PET-MAD-S 1.6 (machine-learned potential) gives WS [#109] a volume of 14.2 Å³ per atom.
DFT (r2SCAN) predicts that Cu₂ZrNb [#99] has a volume of 16.2 Å³ per atom.
OFR2 gives TiZrN₂ [#166] a volume of 10.7 Å³ per atom.
DFT (r2SCAN) gives Hg₄Na₄TeSe₃ [#8] a volume of 29.9 Å³ per atom.
SevenNet-l3i5 (machine-learned potential) predicts that SrAgIn2Ge [I4mm] has a volume of 25.8 Å³ per atom.
MACE-MPA-0 (machine-learned potential) gives MnCr₂Ti [#216] a volume of 12.6 Å³ per atom.
mBEEF gives Zr₂Te [#164] a volume of 24.2 Å³ per atom.
DFT (PBEsol) gives GaCoBa₂ [#160] (+1% uniaxial strain along [11-20]) a volume of 33.2 Å³ per atom.
BEEF-vdW gives TiW5Si4 [P4/mmm] a volume of 14.7 Å³ per atom.
DFT (r2SCAN) gives Hg₂CdBeTe₄ [#111] a volume of 31.7 Å³ per atom.
DFT (PBEsol) predicts that BiNb₃Ta₂ [#38] has a volume of 18.6 Å³ per atom.
DFT (PBEsol) gives InCuS₂ [#12] a volume of 22.5 Å³ per atom. In experiments on InCuS2 (I-42d), the volume is 21.04 Å³/atom (diffraction).
optPBE-vdW predicts that chalcopyrite SnZnAs₂ [#122] (+0.5% biaxial strain in the (001) plane) has a volume of 26.9 Å³ per atom. In the lab, unstrained SnZnAs2 (I-42d) shows a volume of 25.04 Å³/atom (diffraction).
DFT (PBEsol) predicts that ZnScBa [#123] has a volume of 27.7 Å³ per atom.
PET-MAD-S 1.6 (machine-learned potential) gives anti-Ruddlesden-Popper Ca₄Sb₂O a volume of 25.6 Å³ per atom. In the lab, it shows a volume of 25.53 Å³/atom (diffraction).
r2SCAN+SOC predicts that PbSnPt₂ [#187] has a volume of 21.1 Å³ per atom.
LAK predicts that rock-salt TiN [#225] (+1% biaxial strain in the (111) plane) has a volume of 9.9 Å³ per atom. Measurements on unstrained TiN (Fm-3m) find a volume of 9.49 Å³/atom (diffraction).
DFT (r2SCAN) predicts that LaRu2Si2N [I4/mmm] has a volume of 16.0 Å³ per atom.
DFT (LDA) gives Ni₂LuB₂C [#139] (+0.5% uniaxial strain along [001]) a volume of 10.0 Å³ per atom.
PET-OMat-S (machine-learned potential) predicts that ScGaN2 [R-3m] (at 5 GPa) has a volume of 10.4 Å³ per atom.
DFT (LDA) gives antiperovskite Mn3ZnN [Pm-3m] a volume of 10.1 Å³ per atom. Measurements on it find a volume of 11.88 Å³/atom (diffraction).
DFT (r2SCAN) gives Ti₄Se₅ [#87] a volume of 18.9 Å³ per atom.
DFT (r2SCAN) predicts that Ni₂PdPtSi₂ [#99] (+0.8% uniaxial strain along [001]) has a volume of 12.6 Å³ per atom.
PBEsol+D3(BJ) predicts that Zn₂CdSe₃ [#156] (at 1.5 GPa) has a volume of 23.5 Å³ per atom.